Calculated properties

formula  symmetry  case  functional  remark  result  experiment
MoSbF6  P-3  -  r2SCAN meta-GGA  not the ground state  net magnetic moment μ 0.38 μ_B/atom  -
Cs3 F6 Sc1  #225  -  DFT (PBEsol)  -  E_f -3.30 eV per atom  -
karelianite (V2O3)  -  ε_[11-20] = +1%, uniaxial  SevenNet-0 (machine-learned potential)  -  strain energy Es 0.280 meV atom⁻¹; σ_uniaxial (tensile > 0) 0.857 GPa  -
Ca2 Cu1 Fe2  #71  -  DFT (PBEsol)  not the ground state  mass density 4.436 g/cm^3; mean distance to the closest neighbouring atom 2.594 Å; cell parameter a 4.376 Å; lattice parameter b 4.696 Å; lattice constant c 9.304 Å; ⟨d⟩ from the Fe site to its 4 NNs 2.411 Å  -
Hg2 Mg1 Te6 Zn3  #25  -  r2SCAN meta-GGA  -  E_f -0.51 eV per atom  -
Se8 Ta1 Ti2 V1  #2  -  r2SCAN+rVV10  -  net magnetic moment μ 0.17 μ_B/atom  -
As3 Mn4 Ru8 Sb1  #221  ε_[001] = -2.25%, uniaxial  r2SCAN meta-GGA  -  average DOS within approximately ±0.4 eV of the Fermi level 0.515 states/eV per atom; spin polarisation near the Fermi level 88.11 %; largest atomic spin magnetic moment 3.719 μ_B; strain energy Es 5.834 meV atom⁻¹; σ_uniaxial (tensile > 0) -6.026 GPa  -
La1 O8 Ru1 Sr3 Zn1  #38  +1.6% biaxial strain parallel to (100), zero out-of-plane strain  HSE06 hybrid DFT  -  largest atomic spin magnetic moment 2.129 μ_B  -
Cr3 Fe1  #194  -  r2SCAN meta-GGA  doubtful: it includes the strain energy of another functional's geometry  E_f 0.72 eV per atom  -
MgCrRh4Ga2  P4/mmm  -  HISS  -  V/N 13.6 Å3/atom  -
Au1 I1 S2  #20  -  HSE06+D3  -  mass density 5.438 g/cm^3; mean distance to the closest neighbouring atom 2.238 Å; cell parameter a 8.597 Å; lattice parameter b 12.40 Å; lattice constant c 4.445 Å; ⟨d⟩ from the I site to its 2 NNs 2.742 Å  -
α-V2O5  #59  -  MS-PBEl  -  computed direct band gap 2.312 eV  smallest direct gap = 2.3 eV (powder, diffuse reflectance)
Ga1 In1 La6  #187  at p = 1 GPa  HLE17  -  computed band gap Eg 0.00 eV  -
Mo1 Nb1 O8 Ti2  #21  -1.5% (001) biaxial strain  DFT (PBEsol)  doubtful: the average over energy may be far from the value at the Fermi level itself, and can even change the other way  average DOS within approximately ±0.4 eV of the Fermi level 0.445 states/eV per atom  -
F6 Li2 Mo1 Na1  #148  -  WC  -  E_f -2.82 eV per atom  -
Al3 As2 P1  #164  -  OFR2  -  average DOS within approximately ±0.2 eV of the Fermi level 0.354 states/eV per atom  -
C3 Mo1 Si1 V1  #156  -  SCAN  -  E_f 0.17 eV per atom  -
Co1 Ir7  #139  -  MACE-MPA-0 (machine-learned potential)  -  incompressibility 391 GPa  -
Rb2CuAuC4  P4/mmm  -  HSE06 hybrid DFT  -  computed direct band gap 3.077 eV  -
Cu3 Fe1 Mg2  #166  -  PET-OMat-S (machine-learned potential)  not the ground state  E_f 0.02 eV per atom  -
Co1 H4 K2 O10 S2  #2  -  HSE12s  -  strong optical absorption onset E_onset at 10 μm⁻¹ 6.650 eV; spectral reflectance at 589 nm 3.956 %; refractive index at a wavelength of 589 nm 1.497; imaginary part of the refractive index at 589 nm 0.000; refractive index at a wavelength of 193 nm 1.628; imaginary part of the refractive index at 193 nm 0.005  -
C1 F5 N1 S2  #2  at p = 4.5 GPa  HSE06+D3  -  maximum first-shell bond length around fluorine 1.581 Å; dilatation ΔV/V -20.68 %  -
Ba3 Cl2 O5 Tb2  #139  -1.2% (110) biaxial strain  SevenNet-l3i5 (machine-learned potential)  -  V/N 20.8 Å3/atom  -
Ag2 Sr1 Te2  #164  -  HSE06 hybrid DFT  -  cell parameter a 4.712 Å; lattice constant c 7.698 Å; mass density 6.265 g/cm^3; mean distance to the closest neighbouring atom 2.978 Å; minimum nearest-neighbour distance for Ag 2.891 Å  -
C1 Sc6 Sn2  #164  -  r2SCAN meta-GGA  -  V/N 20.8 Å3/atom  -
Cr1 Fe2 Ru1  #99  -  DFT (PBEsol)  not the ground state  computed band gap Eg 0.00 eV  -
NpMn2Si2  P4/mmm  -  r2SCAN meta-GGA  doubtful  V/N 16.1 Å3/atom  -
C18H10Cl2N2O4  P21/c  at 6 GPa  BEEF-vdW  -  V/N 8.8 Å3/atom  C18H10Cl2N2O4 (P21/c) at ambient pressure: volume = 10.73 Å³/atom (300 K, diffraction)
Ag2 Lu1  #191  -  r2SCAN meta-GGA  -  V/N 20.9 Å3/atom  -
Ag1 In1 Se2  #84  ε_[100] = +1%, uniaxial  LAK  -  directionally averaged hole effective mass (harmonic mean) 1.064 m0  -
Ca1 Mg1 Sb1  #139  ε_[001] = -3%, uniaxial  optB88-vdW  -  average DOS within approximately ±0.2 eV of the Fermi level 0.231 states/eV per atom  -
Al1 Cu4  #166  sheared by +5.4% between the [0001] and [11-20] axes  DFT (PBEsol)  -  average DOS within approximately ±0.2 eV of the Fermi level 0.325 states/eV per atom; strain energy Es 5.781 meV atom⁻¹; τ_shear 2.828 GPa  -